DFT results

Compound & Space group & System & Theory & Remark & Result & experimental value \\
\hline
monoclinic GaAgSeTe(010) surface & No. 9 & film 12.9 angstroms in thickness & PBEsol & - & electron affinity 4.24 eV & - \\
zircon-type ScPO4 & No. 141 & - & SevenNet-0+D3(BJ) (machine-learned potential) & - & volume per atom 10.5 Å³ per atom & volume = 10.43 Å³/atom (diffraction) \\
trigonal K3B2Nb3O12 & No. 157 & point defect Ba_{K}, site fraction 1/6 & PET-MAD-S 1.6 (machine-learned potential) & - & substitutional energy -2.41 eV & - \\
Ru & Fm-3m & (111) surface, 6.6 Å film & PBE & - & computed energy gap 0.00 eV & bulk Ru (P63/mmc): band gap = 0 eV (a metal, no gap) \\
In3AlSe4 & - & 2D sheet & r2SCAN & doubtful & electron affinity 3.62 eV & - \\
rhombohedral ZnCdSeTe(11-20) surface & No. 160 & film 6.3 angstroms in thickness & PBE & doubtful: it includes the strain energy of another functional's geometry & surface formation energy 0.14 J m-2 & - \\
triclinic HgSbS3 & No. 2 & 2D sheet, 2L & PBE+D3(BJ) & - & IP 6.13 eV & - \\
tetragonal Co2NiS4 & No. 141 & - & RPBE & - & DOS within ~0.4 eV of EF 0.575 states/eV per atom & - \\
rhombohedral Sc3Y2N5 & No. 166 & point defect V_{Y}×, 30-atom host supercell, chemical potentials taken from the elemental phases & PW91 & doubtful: it includes the strain energy of another functional's geometry & E_form 8.20 eV & - \\
tetragonal RuTiCa2O6 & No. 123 & - & PBEsol & - & magnetization M 0.02 Bohr magnetons per atom & - \\
monoclinic ZrO2(001) surface & No. 14 & film 8.0 angstroms in thickness & PBE & - & surface formation energy 1.15 J m-2 & ZrO2 (monoclinic, P21/c): mean surface energy = 2.9 J/m² (surface enthalpy, hydrated surface, averaged over facets, calorimetry on nanoparticles) \\
orthorhombic Zr3HfSe8 & No. 21 & - & PET-OMAD-S (machine-learned potential) & - & formation energy from the elements -1.21 eV per atom & - \\
CdI2-type MgBr2 & - & point defect S_{Br}, -0.5% (0001) epitaxial strain, dopant fraction 1/18 & r2SCAN+D3(BJ) & - & total spin magnetic moment of the cell 1 μB; maximum local spin moment 0.490 μB & - \\
trigonal NiCoTe4(10-10) surface & No. 164 & film 10.0 angstroms in thickness & PBE & - & workfunction 4.74 eV & - \\
orthorhombic MnVB4 & No. 47 & point defect Vac_{Mn}×, 24-atom host supercell, chemical potentials taken from the elemental phases & PET-OMat-S (machine-learned potential) & - & E_form 1.33 eV & - \\
orthorhombic ZrSSe(110) surface & No. 74 & film 10.7 angstroms in thickness & RPBE & - & electron affinity 4.96 eV & - \\
orthorhombic Al3CoRhRu(010) surface & No. 38 & film 8.3 angstroms in thickness & r2SCAN & - & workfunction 4.79 eV & - \\
orthorhombic TiHfPb2O6 & No. 38 & point defect Nb_{Hf}, site fraction 1/4 & PBE & - & lattice parameter a 8.065 Å; b 5.769 Å; c 5.889 Å; mean dopant–neighbour distance over the 6 closest atoms 2.025 Å; relative variation of the volume per atom -1.547 % & - \\
rhombohedral MoV2NbO6 & No. 146 & point defect Ti_{Nb}, site fraction 1/4 & PBEsol & doubtful & substitutional energy -1.76 eV & - \\
hcp Zn & No. 194 & point defect Ga_{Zn}, site fraction 1/36 & r2SCAN & doubtful: the k-mesh, or the interpolation on it, may be too coarse & relative variation of the volume per atom 1.279 % & - \\
hexagonal TaMo2WN4 & No. 187 & point defect V_{N}× (next to 3 Mo and 3 Ta), 32-atom host supercell, chemical potentials taken from the elemental phases & r2SCAN+SOC & doubtful: it includes the strain energy of another functional's geometry & E_form 3.28 eV & - \\
rhombohedral WSTe & No. 160 & 2D sheet, 4L & PBE+D3(BJ) & doubtful & workfunction 3.05 eV & - \\
SnSi4C2Ge3 & Cm & (010) surface, 5.5 Å film & PBE & - & DOS within ~0.2 eV of EF 0.366 states/eV per atom & - \\
Ni3In2Bi2 & C2/m & (001) surface, 15.4 Å film & PBEsol & - & DOS within ~0.2 eV of EF 0.499 states/eV per atom & - \\
monoclinic Al4Ni & No. 12 & point defect Al_{Ni}×, 30 atoms per supercell & PBEsol & - & average outward displacement of the defect's nearest neighbors 0.066 Å; greatest distance moved by any host atom 0.120 Å & - \\
hexagonal MoPH(11-20) surface & No. 187 & film 4.5 angstroms in thickness & PBE & - & surface formation energy 1.56 J m-2 & - \\
L12 Fe3Ga & Pm-3m & (111) surface, 8.4 Å film & PET-OMat-S (machine-learned potential) & - & surface formation energy 1.81 J m-2 & - \\
monoclinic Zn2MgO3 & No. 8 & point defect V_{Mg}× (site 1 of 2), 36-atom host supercell, chemical potentials taken from the elemental phases & MACE-MPA-0+D3(BJ) (machine-learned potential) & - & E_form 6.95 eV & - \\
TaGe2 & P6222 & (0001) surface, 6.7 Å film & PBEsol & - & surface formation energy 2.08 J m-2 & - \\
TiVMnFe & P4mm & (110) surface, 8.1 Å film & SevenNet-l3i5 (machine-learned potential) & - & surface formation energy 2.23 J m-2 & - \\
orthorhombic Si2CGe & No. 25 & - & r2SCAN & - & DOS within ~0.4 eV of EF 0.090 states/eV per atom & - \\
monoclinic NbVO5 & No. 12 & - & PBEsol & doubtful & conduction-band effective mass 0.59 m0 & - \\